Computed values

AM05 gives Pb2SSe (space group I41/amd, no. 141) (at 3 GPa) a volume of 25.9 Å³ per atom.
r²SCAN predicts that Al4Co5Mo2Ni (space group I4/mmm, no. 139) has a volume of 11.8 Å³ per atom.
PBEsol gives lead telluride (PbTe) (space group P63/mmc, no. 194) a volume of 33.9 Å³ per atom. As measured, PbTe (Fm-3m) has a volume of 33.36 Å³/atom (120 K, diffraction).
PBEsol predicts that Zr2CuHg (space group P4/mmm) has a volume of 18.5 Å³ per atom.
optPBE-vdW gives AgAuGe2Sr (space group I-4m2, no. 119) a volume of 22.3 Å³ per atom.
PBEsol predicts that La4N3 (space group Pm-3m, no. 221) has a volume of 20.2 Å³ per atom.
HSE06 predicts that Cu4Ni2Sb3Sn3 (space group R32, no. 155) has a volume of 18.3 Å³ per atom.
r²SCAN gives Al4Ir3Pt (space group P4/mmm, no. 123) a volume of 13.7 Å³ per atom.
AM05 gives CdZn4S3Te2 (space group Imm2) a volume of 23.8 Å³ per atom.
PBEsol predicts that CdHfN2 (space group R-3m, no. 166) (-1.6% biaxial strain in the (0001) plane) has a volume of 12.2 Å³ per atom.
SevenNet-l3i5 (machine-learned potential) predicts that CsKPdICl3 (space group Pm) has a volume of 37.8 Å³ per atom.
HISS+SOC gives bcc tantalum (+1.2% uniaxial strain along [111]) a volume of 18.2 Å³ per atom. In experiments on unstrained Ta (Im-3m), the volume is 18.01 Å³/atom (diffraction).
r²SCAN predicts that HgTe8Zn7 (space group P3m1, no. 156) has a volume of 29.4 Å³ per atom.
HSE06 gives NiRhW2 (space group Pmm2, no. 25) a volume of 13.8 Å³ per atom.
HSE12s gives Ag2GeHgS3Se (space group Cm, no. 8) a volume of 24.1 Å³ per atom.
r²SCAN gives In3AlAsSb3 (space group P3m1) a volume of 32.0 Å³ per atom.
PET-OMat-S+D3(BJ) (machine-learned potential) gives CdMg2Se4Zn (space group P-4m2, no. 115) a volume of 25.7 Å³ per atom.
r²SCAN gives AcLaS3SeTl2 (space group Pm, no. 6) a volume of 31.2 Å³ per atom.
r²SCAN predicts that AsCs5CuSb (space group R3m, no. 160) has a volume of 41.9 Å³ per atom.
SevenNet-l3i5 (machine-learned potential) predicts that AgCuIn2S4 (space group I-42m) has a volume of 23.4 Å³ per atom.
LDA gives AsGa2In2P3 (space group R3m, no. 160) a volume of 22.8 Å³ per atom.
GFN1-xTB (tight binding) gives AlB4N5 (space group I-4m2) (-1% uniaxial strain along [110]) a volume of 6.9 Å³ per atom.
HSE06 predicts that AlGaS2Se (space group Cm, no. 8) (+1% biaxial strain in the (100) plane) has a volume of 23.8 Å³ per atom.
PBEsol predicts that zirconium molybdate (ZrMo2O8) (space group C2/c, no. 15) (+2% uniaxial strain along [100]) has a volume of 12.9 Å³ per atom. Measurements on unstrained ZrMo2O8 (C2/c) find a volume of 13.00 Å³/atom (diffraction).